{"formula": "Ge₃Si₃TaW₂", "sg": "Cm", "xc": "r²SCAN+SOC", "theoretical electronic band gap [eV]": 0.00}
{"formula": "aluminum orthotantalate", "sg": "Cmc2₁", "case": "at a pressure of 5 GPa", "xc": "PBEsol", "theoretical electronic band gap [eV]": 3.03}
{"formula": "HfZrSn₂Te₈ (hafnium zirconium tin telluride)", "case": "2D sheet, strained -1.5% along both in-plane axes", "xc": "LDA", "theoretical electronic band gap [eV]": 0.00}
{"formula": "ordered Ta₂.₅Nb₀.₅Sb", "sg": "P4̄m2", "case": "biaxial ε_∥ = +1%, (001) plane", "xc": "PBE", "theoretical electronic band gap [eV]": 0.00}
{"formula": "MnCo6Pt", "sg": "P4/mmm", "xc": "PBE", "theoretical electronic band gap [eV]": 0.00}
{"formula": "rock-salt RbI", "sg": "Fm-3m", "xc": "RPBE", "theoretical electronic band gap [eV]": 4.16, "experimental value": "band gap 6.24 eV (from Wannier series limit, n=1 and 2 lines, optical exciton series)"}
{"formula": "STeW", "sg": "P6̄m2", "xc": "PBE+D3(BJ)", "remark": "doubtful: the gap is so narrow that the bands may be crossed or inverted", "theoretical electronic band gap [eV]": 0.05}
{"formula": "In₅GaN₆ (indium gallium nitride)", "sg": "P31m", "xc": "PBEsol", "remark": "doubtful: the gap is so narrow that the bands may be crossed or inverted", "theoretical electronic band gap [eV]": 0.06}
{"formula": "ordered GaTe₀.₅Se₀.₅", "sg": "P6̄m2", "case": "P6̄m2-ordered, unlike-pair fraction 35%", "xc": "PBEsol+D3", "theoretical electronic band gap [eV]": 0.00, "experimental value": "GaTe0.5Se0.5 (alloy, monoclinic, C2/m): band gap 1.8 eV (nanostructure, photoluminescence)"}
{"formula": "O3-NaO₂Rh", "sg": "R3̄m", "xc": "LDA", "theoretical electronic band gap [eV]": 1.15, "experimental value": "band gap 1.8 eV (298 K, UV-vis diffuse reflectance)"}
{"formula": "hexagonal lanthanum sesquioxide", "case": "[11̄00], [112̄0] shear strain component = +2.25%", "xc": "PBE", "theoretical electronic band gap [eV]": 3.80, "experimental value": "unstrained La2O3 (P-3m1): band gap 6.0 eV (approximate)"}
{"formula": "C₄Mo₃Si₂Ti₃", "sg": "P3m1", "case": "in the unit cell of Ti₃Ta₃C₄Si₂", "xc": "LDA", "theoretical electronic band gap [eV]": 0.00}
{"formula": "MoW3Se6Te2", "case": "sheet, +2% uniaxial strain in its plane, at right angles to a shortest lattice vector", "xc": "HSE06@PBE", "theoretical electronic band gap [eV]": 1.82}
{"formula": "PbSeSnTe", "sg": "Pm", "xc": "HSE06", "theoretical electronic band gap [eV]": 0.21}
{"formula": "chromium disilicide", "sg": "P6₄22", "case": "-1.2% [0001] uniaxial strain", "xc": "GW (G0W0@PBE)", "theoretical electronic band gap [eV]": 0.45, "experimental value": "unstrained CrSi2 (P6222): band gap 0.3 eV (approximate)"}
{"formula": "ZrVS₄ (zirconium vanadium sulfide)", "sg": "P6̄m2", "case": "biaxial ε_∥ = +0.5%, (0001) plane", "xc": "HSE03", "theoretical electronic band gap [eV]": 0.00}
{"formula": "ordered Sn₀.₆Ge₀.₄", "sg": "P4/mbm", "xc": "AM05", "theoretical electronic band gap [eV]": 0.00}
{"formula": "Ti3Ta3Ru4Cu2", "sg": "P-3m1", "case": "-1.2% biaxial strain in the (0001) plane", "xc": "r²SCAN", "theoretical electronic band gap [eV]": 0.00}
{"formula": "tetragonal PbTiO3", "sg": "P4mm", "case": "+1.6% uniaxial strain along [110]", "xc": "PBE", "theoretical electronic band gap [eV]": 1.70}
{"formula": "lanthanum yttriate", "sg": "P3m1", "case": "biaxial ε_∥ = -3.6%, (112̄0) plane", "xc": "GW (G0W0@PBE)", "theoretical electronic band gap [eV]": 5.36}
{"formula": "MoSTe", "case": "2D sheet", "xc": "HSE06", "theoretical electronic band gap [eV]": 1.68}
{"formula": "La₂AlNiO₆ (lanthanum aluminum nickel oxide)", "sg": "P4/mmm", "case": "biaxial ε_∥ = -0.5%, (001) plane", "xc": "r²SCAN", "theoretical electronic band gap [eV]": 0.00}
{"formula": "xenotime YPO4", "sg": "I41/amd", "xc": "HSE06@PBE", "theoretical electronic band gap [eV]": 7.98, "experimental value": "optical gap 8.55 eV (powder, 7 K, exciton peak in VUV luminescence excitation spectrum)"}
{"formula": "Pb2ZrTiO6", "sg": "P4mm", "case": "-1% biaxial strain in the (100) plane", "xc": "HSEsol", "theoretical electronic band gap [eV]": 3.52}